Computed values

Crystal, Space group, Case, experiment, Theory, Result
Zn₂InAl₃O₈, "R3̄m, rhombohedral", -, -, PBE, volume 10.7 Å³/atom
3R-NbS2, R3m, -, -, r²SCAN+rVV10, density of states within about 0.2 eV of the Fermi level 0.871 states/eV per atom; mean Fermi velocity 2.296 10⁵ m/s
ordered Ta₀.₅Nb₀.₅P, "P6̄m2, hexagonal", at p = 8 GPa, -, PBE, calculated band gap 0.00 eV
BiNiO₃, "R3c, rhombohedral", -, -, vdW-DF-C09, density of states within about 0.2 eV of the Fermi level 0.486 states/eV per atom
Nb₃VO₈, "P2/m, monoclinic", -4.5% biaxial strain parallel to (001), -, PBE, net moment 0.18 μB/atom
SnO2, I4/m, -1.6% uniaxial strain along [001], unstrained SnO2 (P42/mnm): volume = 11.91 Å³/atom (diffraction), rigid-ion Morse (force field), volume 14.9 Å³/atom
HfSnO₄, "P4̄m2, tetragonal", at p = 3 GPa, -, SevenNet-l3i5 (machine-learned potential), volume 11.5 Å³/atom
Mg2CdZnO4, P4/mmm, -, -, PBEsol, lattice constant a 4.402 Å; lattice constant c 4.402 Å; density 5.654 g/cm³; mean distance to the nearest neighbour 2.201 Å; shortest distance from Mg to its first shell of neighbours 2.201 Å; longest distance from Mg to its first shell of neighbours 2.201 Å